When NbCu2 (P6/mmm) is calculated with r2SCAN, the enthalpy of formation is -0.02 eV atom⁻¹.

When monoclinic Pt5P2 (#15) is calculated with PBEsol, the enthalpy of formation is -0.43 eV atom⁻¹.

In the lab, MnTe2 (Pa-3) shows a formation enthalpy of -125 kJ/mol (at 298 K, from electromotive forces at 300–450 K). When trigonal MnTe2 (#164) is calculated with HSE06 (remark: doubtful: it includes the strain energy of another functional's geometry), the enthalpy of formation is -0.34 eV atom⁻¹.

When rhombohedral Hf3Nb3Si2 (#148) is calculated with r2SCAN, the enthalpy of formation is -0.33 eV atom⁻¹.

When trigonal K2PdNiH6 (#164) is calculated with HSE06 (remark: doubtful: it includes the strain energy of another functional's geometry), the enthalpy of formation is -0.25 eV atom⁻¹.

We ran BEEF-vdW on monoclinic ScTi7As8 (#8) (remark: doubtful: it includes the strain energy of another functional's geometry) and found that its enthalpy of formation is -0.91 eV atom⁻¹.

We ran PBEsol on cubic TiTaNbIr (#216) and found that its enthalpy of formation is -0.49 eV atom⁻¹.

We ran r2SCAN on cubic Mn8FeNi3As4 (#215) (remark: doubtful: it includes the strain energy of another functional's geometry) and found that its enthalpy of formation is -0.01 eV atom⁻¹.

We ran PBEsol on GaTaO4 (C2/m) and found that its enthalpy of formation is -2.48 eV atom⁻¹.

When orthorhombic Ti2NbCo3 (#74) is calculated with PBEsol, the enthalpy of formation is -0.34 eV atom⁻¹.

When rhombohedral KIrSe2 (#166) is calculated with PBEsol, the enthalpy of formation is -0.63 eV atom⁻¹.

We ran r2SCAN+rVV10 on cubic TiRuRhAl (#216) (remark: doubtful: it includes the strain energy of another functional's geometry) and found that its enthalpy of formation is -1.05 eV atom⁻¹.